Calculated properties

Eu3Sb4S9 (Pnma)
functional: LDA
spin moment of Eu: 6.66 μB

C15 NbCr₂
functional: RPBE
bulk modulus: 217 GPa
experimental value: bulk modulus = 229.4 GPa (experiment quoted from Chu et al. 1995)

LaB₄ (P4/mbm, no. 127)
functional: B3LYP
volume: 11.3 Å³/atom
experimental value: volume = 11.21 Å³/atom (diffraction)

WAl4 (Cm)
functional: LDA
formation energy: -0.16 eV/atom

rock salt RbCl
functional: revPBE
longitudinal speed of sound: 2.83 km/s
transverse speed of sound: 1.63 km/s
Debye temperature: 155 K
experimental value: longitudinal speed of sound = 3.093 km/s (NaCl structure, polycrystal, derived from elastic constants and density, VRH average), transverse speed of sound = 1.65 km/s (298 K), Debye temperature = 168.8 K (NaCl structure, from elastic constants, near 0 K)

CsDyCdSe3 (Cmcm)
functional: HSE06
volume: 32.3 Å³/atom
experimental value: volume = 31.00 Å³/atom (153 K, diffraction)

CdI2-type ZrSe₂, on the r2SCAN+rVV10 structure
functional: DD-RSH-CAM with spin-orbit coupling
calculated least direct gap: 1.69 eV
experimental value: smallest direct gap = 1.61 eV

Si-I
functional: B3LYP
calculated least direct gap: 3.81 eV
experimental value: smallest direct gap = 3.5 eV (298 K, at zone centre)